Calculated properties

orthorhombic iron ditelluride(301) slab [Pnma], spin-paired calculation by r2SCAN+rVV10 => surface energy 1.0 J/m²
monoclinic NiFe2Cl6 [C2] by r2SCAN+U+rVV10 => net magnetic moment 0.0 μB per atom
monoclinic Fe8O9(OH)6 [C2] by HSE06+D3 => calculated least direct gap 3.42 eV, density 4.45 g/cm³, energy above competing phases 50 meV/atom
HgTe [Pnnm] by r2SCAN+rVV10 => volume 33 Å³ per atom [expt.: HgTe (F-43m): volume = 33.70 Å³/atom (diffraction)]
monoclinic La5Ta2O12(11-2) slab [C2/m] by r2SCAN => surface energy 0.7 J/m²
rhombohedral NiIr [R-3m] by r2SCAN => shear modulus 146 GPa, Young's modulus 371 GPa
RbNaLiMn3P3 [P4mm] by HSE06 => calculated band gap 1.5 eV
tetragonal MnFeRu4SnSb [P4/mmm] by r2SCAN => net magnetic moment 1.0 μB per atom